Simulation summary

tetragonal Ba1 F5 I1 Pb2 (P4/nmm), (100) slab, 6.0-Å-thick slab by HSE06 → ionization potential 7.25 eV
F1 Nb1 O3 Rb2, (100)-oriented film, thickness t ≈ 10 Å by optB88-vdW → ionization potential 3.99 eV
orthorhombic Ag1 Br4 H2 Rb1 (I222), (010) slab, 12.1-Å-thick slab by HSE06 → ionization potential 6.81 eV
monoclinic Al1 As3 Ga2 (Cc), (010) slab, 3.5-Å-thick slab by PBEsol → ionization potential 5.42 eV
F2 O6 P2 Zr1, H atom occupying a F lattice site (H_F) in a sheet, 1 of 6 replaced by r2SCAN (remark: doubtful) → ionization potential 7.85 eV
orthorhombic Pd3 Se4 Tl2 (Fmmm), (110) slab, 10.8-Å-thick slab by LAK → ionization potential 5.01 eV
rhombohedral ordered Ba₀.₅Sr₀.₅Te (R3m), (112̄0) slab, 4.7-Å-thick slab by HISS → ionization potential 4.90 eV
trigonal Cl2 I1 K3 (P3̄m1), (112̄0) slab, 11.4-Å-thick slab by N12-SX → ionization potential 5.73 eV
TiO2-II (Pbcn), (110) surface, 10.5 Å film by HSE06 → ionization potential 8.32 eV [experimental value: TiO2 (P42/mnm): ionisation energy 8 eV ((110) face)]
trigonal Bi2 O6 Zn1 (P3̄1m), (101̄0) slab, 9.5-Å-thick slab by PBEsol → ionization potential 6.86 eV
orthorhombic Mg1 O5 Si2 (Cmcm), (001) slab, 19.2-Å-thick slab by MS0 → ionization potential 7.48 eV
ordered W₀.₅Mo₀.₅Te₁.₅Se₀.₅, isolated sheet by PBEsol (remark: doubtful) → ionization potential 4.79 eV
C3NH5Br (P-1), sheet, 2 layers by r2SCAN+D3(BJ) → ionization potential 7.02 eV
Cs2PoCl2Br4 (I4/mmm), (101) surface, 6.3 Å film by HISS+SOC → ionization potential 7.16 eV
ordered In₀.₇₅Ga₀.₂₅Se₀.₇₅S₀.₂₅, isolated sheet by HISS → ionization potential 6.81 eV
monoclinic zinc tungstate (P2₁/c), (010) slab, 4.7-Å-thick slab by WC → ionization potential 7.00 eV
trigonal O8 P2 W1 (P3̄m1), isolated sheet, 2L by PBEsol → ionization potential 9.72 eV
monoclinic Hf3 S4 Te2 (C2/m), isolated sheet, 1 monolayer by rVV10 → ionization potential 5.09 eV
monoclinic Ag2 Br4 Pb1 (C2/m), (110) slab, 8.5-Å-thick slab by PBEsol → ionization potential 6.10 eV
MnS2O6F2 (P-3), sheet, 3 layers by r2SCAN+D3(BJ) → ionization potential 6.55 eV
S1 Se1 Sn1, isolated sheet by PBEsol → ionization potential 6.13 eV
half-Heusler NaCdAs, (110) slab, 4.6-Å-thick slab by HISS → ionization potential 3.88 eV
ordered Ga₀.₅Al₀.₅Se, isolated sheet by N12 (remark: doubtful) → ionization potential 5.21 eV
sodium antimony disulfide, (001)-oriented film, approximately 11 Å thick, with Tl on the outermost Na sites by PBEsol → ionization potential 4.15 eV
orthorhombic ordered Cd₀.₂Zn₀.₈Se₀.₆Te₀.₄ (Imm2), (010) slab, 6.3-Å-thick slab by PBEsol → ionization potential 5.07 eV
rhombohedral ordered Mg₀.₄Cd₀.₆S₀.₈Se₀.₂ (R3m), (112̄0) slab, 4.1-Å-thick slab by PBEsol → ionization potential 6.00 eV
rhombohedral Be1 S3 Te2 Zn4 (R3m), (112̄0) slab, 7.9-Å-thick slab by r2SCAN → ionization potential 5.61 eV
monoclinic Cu2 Hf1 S4 Tl2 (C2/m), (010) slab, 5.6-Å-thick slab by r2SCAN → ionization potential 4.65 eV
TeSe2, sheet by HSE06 → ionization potential 6.01 eV
LaPtAs (I41md), (110) surface, 7.4 Å film by TM → ionization potential 3.57 eV
rhombohedral Li2 Na2 P2 Sr1 (R3̄m), (112̄0) slab, 6.6-Å-thick slab by rev-vdW-DF2 → ionization potential 3.69 eV
monoclinic ordered Mg₀.₅Cd₀.₅Te (C2/m), (010) slab, 4.2-Å-thick slab by LDA → ionization potential 4.83 eV